Computed values

orthorhombic AgCuF₅ (Cmcm) by r²SCAN+rVV10 -> calculated density 4.37 g cm⁻³
tetragonal Al₅Co₂PdTi₂ (P4/mbm) by DFT-r2SCAN -> average QTAIM atomic volume of Ti 11.0 Å³, average QTAIM atomic volume of Co 23.8 Å³, average QTAIM atomic volume of Pd 23.0 Å³, average QTAIM atomic volume of Al 9.9 Å³
Zn(C2NF3)2(AsF6)2 (P21/c) by r²SCAN+rVV10 -> n(Zn 3d) per atom summed over filled states 9.9, Zn 3d-band center vs. VBM (occupied states) -2.69 eV, n(C 2p) per atom summed over filled states 2.0, C 2p-band center vs. VBM (occupied states) -5.03 eV, n(As 4s) per atom summed over filled states 0.6, As 4s-band center vs. VBM (occupied states) -8.54 eV
monoclinic BrCdCu₂I₃ (Cm) by DFT-r2SCAN -> Eg (r2SCAN, no SOC) 1.46 eV
triclinic FeO₂₄P₆Sb₂V₃ (P1) by r²SCAN+U -> calculated energy gap 1.15 eV
VMn3Rh4 (Pmmm) by DFT-r2SCAN -> V 3d PDOS at EF (states/eV/V atom) 1.02, Mn 3d PDOS at EF (states/eV/Mn atom) 0.21, Rh 4d PDOS at EF (states/eV/Rh atom) 0.31
RbCu2VS4 (Ama2) by DFT-r2SCAN -> Rb-site Vzz -1.52 ×10²¹ V/m², ηQ(Rb) 0.35, Rb NQCC (absolute value) 4.90 MHz, frequency of the uppermost Rb NQR line 2.50 MHz, V-site Vzz -0.55 ×10²¹ V/m², ηQ(V) 0.31
monoclinic Au₃CuZn (C2/c) by DFT-r2SCAN -> cell volume per atom 15.6 Å3/atom
CaPdAu11 (C2/m) by DFT-r2SCAN -> real part of the dielectric function at 633 nm -8.3, imaginary permittivity ε″ at 633 nm 12
NiRhPdPt (I-4m2) by r²SCAN with spin–orbit coupling -> magnetic anisotropy constant K 1.74 MJ/m³, magnetic anisotropy energy (MAE) 0.30 meV per magnetic atom, anisotropy field 7.3 T, κ (magnetic hardness) 2.48, theoretical limit of the magnetic energy product (BH)_max 71 kJ/m³, μ₀M_spin 0.60 T
cubic CaInLi₂ (Fm3̄m) by DFT-r2SCAN -> average QTAIM atomic volume of Li 4.1 Å³, average QTAIM atomic volume of Ca 17.1 Å³, average QTAIM atomic volume of In 62.8 Å³
orthorhombic ScSi₂Y₃ (Immm) by DFT-r2SCAN -> cell volume per atom 24.2 Å3/atom
double perovskite Ca₂FeO₆Os (P2₁/c) by DFT-HSE06 -> calculated minimum direct band gap 2.45 eV [measured: band gap 1.2 eV]
monoclinic PtSb₂Sr (P2₁/m) by r²SCAN+rVV10 -> n(Pt 5d) per atom summed over filled states 9.1, occupied Pt 5d band center relative to the Fermi level -3.87 eV, n(Sb 5s) per atom summed over filled states 1.7, occupied Sb 5s band center relative to the Fermi level -9.76 eV, n(Sb 5p) per atom summed over filled states 3.7, occupied Sb 5p band center relative to the Fermi level -3.49 eV
Sr2NiP (R3m) by r²SCAN+rVV10 -> average Bader charge of Sr 0.87 e, average Bader charge of Ni -0.41 e, average Bader charge of P -1.34 e
monoclinic LaO₈TlW₂ (C2/m) by DFT-r2SCAN -> n(Tl 6s) per atom summed over filled states 1.9, Tl 6s-band center vs. VBM (occupied states) -2.53 eV, n(Tl 6p) per atom summed over filled states 0.5, Tl 6p-band center vs. VBM (occupied states) -3.20 eV, n(La 5d) per atom summed over filled states 1.0, La 5d-band center vs. VBM (occupied states) -3.67 eV
trigonal Am₂I₆Tl (P3̄1m) by r²SCAN+rVV10 -> calculated energy gap 0.00 eV
BaAg4In4 (P42/nmc) by DFT-r2SCAN -> width of the hyperbolic region 0.00 eV, average interband dielectric loss factor ε″ over the 800–2500 nm band 43
hexagonal AlBBaF₂O₃ (P6̄2c) by DFT-r2SCAN -> shear modulus of elasticity 43.0 GPa, Young's modulus (Y) 109 GPa, Poisson's ratio (μ) 0.27, calculated density 4.47 g cm⁻³, B 74.7 GPa, elastic anisotropy (universal index) 0.23
Pd3Au4Al4 (Immm) by DFT-r2SCAN -> average QTAIM atomic volume of Pd 19.9 Å³, average QTAIM atomic volume of Au 22.1 Å³, average QTAIM atomic volume of Al 6.6 Å³
Fe4Rh (R-3m) by DFT-r2SCAN -> Fe 3d PDOS at EF (states/eV/Fe atom) 0.33, Rh 4d PDOS at EF (states/eV/Rh atom) 0.19
orthorhombic Ag₃CaZn₂ (Cmcm) by DFT-r2SCAN -> interband ε2 at 3 eV 5.2, interband ε2 at 5 eV 4.2
tetragonal Al₄Au₃Ca₂Pt (P4̄m2) by DFT-r2SCAN -> width of the hyperbolic region 0.00 eV, average interband dielectric loss factor ε″ over the 800–2500 nm band 49
monoclinic C₄Cl₂F₆N₄PS₄ (C2/c) by r²SCAN+rVV10 -> conduction-band effective mass at 5° from [101] 3.0 mₑ, effective electron mass in the b direction 20 mₑ, conduction-band effective mass along the [101̄] axis 26 mₑ